Calculated properties

tetragonal Sc4PtAuAg6 (I4mm, No. 107); vdW-DF3-opt1; density of electronic states g(E) within roughly 0.4 eV on either side of the Fermi level: 0.423 states/eV per atom
trigonal PbBiTe3 (P-31m, No. 162); rev-vdW-DF2; E_form: 0.0 eV per atom
AuZn2Ga (P4/mmm); DFT-PBEsol; incompressibility: 101 GPa
rhombohedral NaNCO (R3m, No. 160), +2.4% (0001) biaxial strain, out-of-plane dimension fixed; DFT-PBEsol; average electron effective mass: 0.66 m_e
CuScAlSe2Te2 (C2); DFT-PBEsol; cell volume per atom: 26 Å³ per atom
rhombohedral In2Ga3P4Sb (R3m, No. 160), -4.5% axial strain along [11-20] at fixed cross-section; PBEsol+D3; calculated energy gap: 0.0 eV
rhombohedral Hf2Ti2NbN5 (R-3m, No. 166), +2.4% (0001) biaxial strain, out-of-plane dimension fixed; DFT-r2SCAN; calculated energy gap: 0.0 eV
trigonal Ga8As3Sb5 (P3m1, No. 156); DFT-PBEsol; cell volume per atom: 26 Å³ per atom
monoclinic Ba2Ir2Al7Ga (P2/m, No. 10); DFT-PBEsol; E_form: -0.5 eV per atom
monoclinic La5Pb4 (C2/m, No. 12); r²SCAN+SOC (remark: doubtful: it includes the strain energy of another functional's geometry); E_form: -0.8 eV per atom; vs lab value: La5Pb4 (Pnma): formation enthalpy = -621.4 kJ/mol, or -0.7156 eV/atom (direct isoperibol calorimetry)
orthorhombic C4H12Si (Pnma, No. 62); DFT (LDA) (remark: doubtful: the pseudopotential, basis or grid may have caused an error); average electron effective mass: 0.78 m_e
cubic PtAu (Pm-3m, No. 221); EAM (force field); cell volume per atom: 16 Å³ per atom
trigonal LaAgSeSO8 (P3m1, No. 156); DFT (LDA); calculated energy gap: 2.8 eV
cubic Ta6GeSb (Pm-3, No. 200); DFT-PBEsol; density of electronic states g(E) within roughly 0.2 eV on either side of the Fermi level: 0.898 states/eV per atom; Hill-averaged shear modulus G_H: 74.87 GPa; E_Hill: 200.0 GPa; elastic modulus C11: 356.4 GPa; elastic modulus C12: 126.4 GPa; elastic modulus C44: 55.80 GPa
trigonal Li2SrSe2 (P-3m1, No. 164); WC; cell volume per atom: 23 Å³ per atom
orthorhombic InB3AsSb3 (Pmm2, No. 25); mTASK; density of electronic states g(E) within roughly 0.2 eV on either side of the Fermi level: 0.186 states/eV per atom
triclinic CrAg4 (P-1, No. 2); DFT-r2SCAN; calculated energy gap: 0.0 eV
tetragonal Ta4Rh5P5 (I-4, No. 82), at p = 4 GPa; DFT-PBEsol; average electron effective mass: 0.51 m_e
monoclinic VPtS3Se (Pm, No. 6); vdW-DF-cx; magnetization M: 0.2 Bohr magnetons per atom
rhombohedral In5NAs3Sb (R3m, No. 160); DFT-r2SCAN; E_form: -0.1 eV per atom
monoclinic K3BP2 (C2/c, No. 15); DFT-r2SCAN; cell volume per atom: 29 Å³ per atom; vs lab value: volume = 29.20 Å³/atom (diffraction)
tetragonal Mn3FePt4 (P4/mmm, No. 123); optB88-vdW (remark: not the ground state; doubtful: it includes the strain energy of another functional's geometry); E_form: -0.3 eV per atom
LaFeO3 (P4mm); MGGAC; highest spin magnetic moment among all atomic sites: 4.018 μ_B; vs lab value: LaFeO3 (Pnma): ordered moment = 4.65 μB (for Fe, 43 K, neutron powder diffraction)
tetragonal BaLi2HfSe4 (I-42m, No. 121); PET-OMAD-S (machine-learned potential); E_form: -1.4 eV per atom